Calculated properties

Within hybrid DFT (HSE06), Ni3Pd3Fe2 (space group Pmmm, no. 47) is found to have a DOS within ~0.2 eV of E_F of 0.244 states/eV per atom, a degree of spin polarisation around E_F of -22.99 % and a largest atomic spin magnetic moment of 3.656 μB.

Within optPBE-vdW, Hf2PtNi3Al2 (space group P3m1) is found to have a DOS within ~0.2 eV of E_F of 0.596 states/eV per atom.

Within DFT (PBEsol), NiCo4RhCu2 (space group P4/mmm, no. 123) is found to have a DOS within ~0.2 eV of E_F of 1.319 states/eV per atom, a degree of spin polarisation around E_F of -69.56 %, a largest atomic spin magnetic moment of 1.693 μB, a m_L (most magnetic element) of 0.099 μB, a G_Hill of 88.88 GPa and an aggregate Young's modulus Y (VRH) of 234.7 GPa.

Fe6CSi2 (space group P-62m) (no spin) was studied in PBEsol+SOC, where its DOS within ~0.2 eV of E_F equals 1.545 states/eV per atom.

AlAu (space group P21/m, no. 11) (+1.5% uniaxial strain along [001], other dimensions held) was studied in mBEEF, where its DOS within ~0.2 eV of E_F equals 0.233 states/eV per atom.

VTiZrTe6 (space group Cm, no. 8) was studied in DFT (LDA) (remark: not the ground state), where its DOS within ~0.2 eV of E_F equals 0.674 states/eV per atom, its degree of spin polarisation around E_F equals 55.14 % and its largest atomic spin magnetic moment equals 1.786 μB.

Within vdW-DF-cx, MnIr2In4 (space group R-3m) (remark: not the ground state) is found to have a DOS within ~0.2 eV of E_F of 0.346 states/eV per atom, a degree of spin polarisation around E_F of -31.50 % and a largest atomic spin magnetic moment of 3.523 μB.

Within DFT (r2SCAN), Cu3NiCo (space group Imm2, no. 44) is found to have a DOS within ~0.2 eV of E_F of 0.491 states/eV per atom, a degree of spin polarisation around E_F of -36.09 % and a largest atomic spin magnetic moment of 1.990 μB.

Within optB88-vdW, TaZrHfSe6 (space group R3, no. 146) is found to have a DOS within ~0.2 eV of E_F of 0.434 states/eV per atom.

Within PBEsol+SOC, Co2RuMgC (space group P4/mmm, no. 123) (+3% biaxial strain in the (001) plane) is found to have a DOS within ~0.2 eV of E_F of 0.973 states/eV per atom, a largest atomic spin magnetic moment of 0.944 μB and a magnitude of the largest atomic orbital magnetic moment of 0.035 μB.

As measured, unstrained Fe3Ge (hexagonal kagome, Mn3Sn type, P63/mmc) has an ordered moment of 2 μB (for Fe). ε-Fe3Ge (-3.6% biaxial strain in the (0001) plane) was studied in DFT (LDA), where its DOS within ~0.2 eV of E_F equals 1.024 states/eV per atom, its degree of spin polarisation around E_F equals 0.35 %, its largest atomic spin magnetic moment equals 1.585 μB, its strain energy equals 32.13 meV atom⁻¹ and its direction-averaged in-plane stress σ_ip (positive for tension) equals -15.44 GPa.

Within MS-B86bl, CoTaScSi2 (space group C2/m, no. 12) is found to have a DOS within ~0.2 eV of E_F of 0.620 states/eV per atom.

LiCu2Au (space group I-4m2, no. 119) was studied in r2SCAN+SOC, where its DOS within ~0.2 eV of E_F equals 0.250 states/eV per atom and its mean magnitude of the group velocity on the Fermi surface equals 9.916 10⁵ m/s.

CsCl-type AlRh (-2% biaxial strain in the (110) plane) was studied in hybrid DFT (HSE06), where its DOS within ~0.2 eV of E_F equals 0.165 states/eV per atom and its mean magnitude of the group velocity on the Fermi surface equals 8.381 10⁵ m/s.

Within r2SCAN-L, Cu7Si2 (space group P-3m1, no. 164) (at 12 GPa) is found to have a DOS within ~0.2 eV of E_F of 0.231 states/eV per atom.

ordered SnS0.75Te0.25 (space group C2/m, no. 12) (on the lattice of Ge4S3Te) was studied in BLYP, where its DOS within ~0.2 eV of E_F equals 0.030 states/eV per atom.

CoIrMn6 (space group P4/mmm, no. 123) was studied in DFT (PBEsol), where its DOS within ~0.2 eV of E_F equals 1.355 states/eV per atom.

AlZr3N (space group Cmcm, no. 63) (+3% uniaxial strain along [010], other dimensions held) was studied in DFT (PBEsol), where its DOS within ~0.2 eV of E_F equals 0.639 states/eV per atom, its strain energy equals 9.292 meV atom⁻¹ and its uniaxial normal stress (compression negative) equals 5.709 GPa.

Within vdW-DF3-opt1, Cu8W (space group I4/mmm, no. 139) is found to have a DOS within ~0.2 eV of E_F of 0.468 states/eV per atom.

TlCs4Sb3 (space group Pmm2, no. 25) (on the lattice of Cs4TlBi3) was studied in SG4, where its DOS within ~0.2 eV of E_F equals 0.394 states/eV per atom.

Within SCAN+rVV10, TiTe3 (space group P4/mmm, no. 123) (+1% biaxial strain in the (110) plane) is found to have a DOS within ~0.2 eV of E_F of 0.469 states/eV per atom, a mean magnitude of the group velocity on the Fermi surface of 8.206 10⁵ m/s, a degree of spin polarisation around E_F of 44.82 %, a largest atomic spin magnetic moment of 1.652 μB, a strain energy of 2.823 meV atom⁻¹ and a direction-averaged in-plane stress σ_ip (positive for tension) of 1.607 GPa.

Within DFT (PBEsol), ZrPr2O2 (space group I4/mmm, no. 139) (remark: doubtful: the cells may be in different spin or electronic states, so their differences needn't come from the stated change) is found to have a DOS within ~0.2 eV of E_F of 2.919 states/eV per atom.

ordered Hf1.5Ti0.5N (space group Amm2, no. 38) (-0.5% biaxial strain in the (001) plane) was studied in hybrid DFT (HSE06), where its DOS within ~0.2 eV of E_F equals 0.304 states/eV per atom.

Within SOGGA11, Ag4Cu4Ru (space group I4/mmm, no. 139) is found to have a DOS within ~0.2 eV of E_F of 0.742 states/eV per atom, a degree of spin polarisation around E_F of -8.69 % and a largest atomic spin magnetic moment of 0.216 μB.